* calcium metatantalate (CaTa<sub>2</sub>O<sub>6</sub>) (Fm-3m): SevenNet-0 (machine-learned potential) volume 13.9 Å3/atom; vs experiment: CaTa2O6 (Pnma): volume 12.41 Å³/atom (diffraction)